PBE+D3(BJ) predicts that CaPb2 (space group P63/mmc) has a calculated band gap of 0.00 eV.
GGA-PBEsol gives rhombohedral Mn2CoNiSb2 (space group R3m, rhombohedral) a calculated band gap of 0.00 eV.
HSE predicts that CdGeAs2 (space group Aem2) (+1.6% biaxial strain in the (100) plane, other dimensions held) has a calculated band gap of 0.00 eV. As measured, unstrained CdGeAs2 (I-42d) has a band gap of 0.57 eV.
HSE06@PBE gives cubic barium indium tantalate (Ba2InTaO6) (space group Fm-3m, cubic) a calculated band gap of 6.14 eV.
LDA+SOC gives WC-type vanadium(III) nitride a calculated band gap of 0.00 eV. Experimentally, VN (NaCl type, Fm-3m) has a band gap of 0 eV (a metal, no gap).
PBE+D3(BJ) gives a two-dimensional crystal of Sb2Se2Te (both in-plane lattice constants changed by +1.6%) a calculated band gap of 0.62 eV.
HSE gives cubic ordered Al0.75Ga0.25As (space group P-43m, cubic) ((111)-plane biaxial strain: -1.5%) a calculated band gap of 1.85 eV. Experiment gives unstrained Al0.75Ga0.25As (alloy, F-43m) a band gap of 2.0 eV (300 K, indirect, Schottky barrier photoresponse).
HSE06@PBE gives monoclinic Sr2PbSnO6 (space group C2/m, monoclinic) (under biaxial strain of +4.5% in the (001) plane, other dimensions fixed) a calculated band gap of 1.25 eV.
GGA-PBEsol gives YAlO3 (space group R-3) a calculated band gap of 4.77 eV.
HSEsol gives tetragonal cadmium tin diphosphide (CdSnP2) (space group P-4m2, tetragonal) (under 2 GPa pressure) a calculated band gap of 0.64 eV. Measurements on CdSnP2 (chalcopyrite, I-42d) at ambient pressure find a band gap of 1.17 eV (direct, lowest interband transition A).
DFT-LDA predicts that wurtzite aluminium arsenide (fixed GaAs cell) has a calculated band gap of 1.61 eV. Experimentally, unstrained AlAs (zinc blende, F-43m) has a band gap of 2.1 eV (photoresponse of surface barrier contact).
GGA-PBE gives tetragonal divanadium hydride (V2H) (space group I41/amd, tetragonal) ((100)-plane biaxial strain: +1%) a calculated band gap of 0.00 eV. As measured, unstrained VH0.5 (alloy) has a band gap of 0 eV (a metal, no gap).
LAK gives trigonal In3Te2S (space group P-3m1, trigonal) a calculated band gap of 0.00 eV.
HSE06@PBE predicts that rhombohedral HgZnSn2O6 (space group R3, rhombohedral) ((0001)-plane biaxial strain: +2.4%) has a calculated band gap of 1.76 eV.
rev-vdW-DF2 gives orthorhombic La2PtAlSn2 (space group Imm2, orthorhombic) a calculated band gap of 0.00 eV.
GGA-PBE gives chalcopyrite-type LiPN2 (under biaxial strain of -1.5% in the (001) plane, other dimensions fixed) a calculated band gap of 3.77 eV.
rVV10 predicts that monoclinic RuIr5 (space group C2/m, monoclinic) (-1.2% [001] uniaxial strain) has a calculated band gap of 0.00 eV.
GGA-PBE predicts that trigonal Cd2ZnS2Se (space group P3m1, trigonal) has a calculated band gap of 0.61 eV.
GGA-PBEsol gives tetragonal ordered ZnS0.5Se0.5 (space group P-4m2, tetragonal) ((110)-plane biaxial strain: +1.6%) a calculated band gap of 1.24 eV.
HSE gives cubic dimagnesium silicide (Mg2Si) (space group Fm-3m, cubic) a calculated band gap of 0.58 eV. Experiment gives it a band gap of 0.77 eV (extrapolated to 0 K).
PBEsol+D3 predicts that trigonal GaAl2N3 (space group P3m1, trigonal) ([11-20]–[1-100] shear strain: +3%) has a calculated band gap of 2.83 eV. Experimentally, GaAl2N3 (alloy, P63mc) has a band gap of 4.87 eV (film, optical transmittance and reflectance).
HSE predicts that cubic Cs2VPbI6 (space group Fm-3m, cubic) has a calculated band gap of 2.86 eV.
GGA-PBEsol predicts that orthorhombic cobaltous sulfate (CoSO4) (space group Cmcm, orthorhombic) (FM) has a calculated band gap of 0.27 eV.
PBE0@PBE predicts that LiNbO3-type zinc tin trioxide (space group R3c, rhombohedral) (+1% [11-20] uniaxial strain) has a calculated band gap of 3.73 eV. Experiment gives unstrained ZnSnO3 (R3c) a band gap of 3.4 eV.
DFT-LDA predicts that Zr2SSe3 (space group P3m1) has a calculated band gap of 0.00 eV.
mBJ gives TiGeSiN4 (space group Cm) a calculated band gap of 0.91 eV.
HSE06@PBE predicts that tetragonal Li2BiCl5 (space group I4/m, tetragonal) has a calculated band gap of 3.05 eV.
vdW-DF-C09 gives monoclinic HfPtSe4 (space group C2/m, monoclinic) ((100)-plane biaxial strain: -2%) a calculated band gap of 0.00 eV.
r²SCAN predicts that orthorhombic Li2PdO2 (space group Immm, orthorhombic) has a calculated band gap of 1.54 eV.
rSCAN gives trigonal ordered Ga0.5Al0.5N (space group P3m1, trigonal) a calculated band gap of 3.26 eV.
GW (G0W0@LDA) gives cubic zirconium(IV) silicate (ZrSiO4) (space group F-43m, cubic) (under 1.5 GPa pressure) a calculated band gap of 7.29 eV. When ZrSiO4 (amorphous) at ambient pressure is measured, the band gap is 6.0 eV.
HSE06@PBE gives orthorhombic OsSnTe (space group Pmn21, orthorhombic) a calculated band gap of 0.95 eV.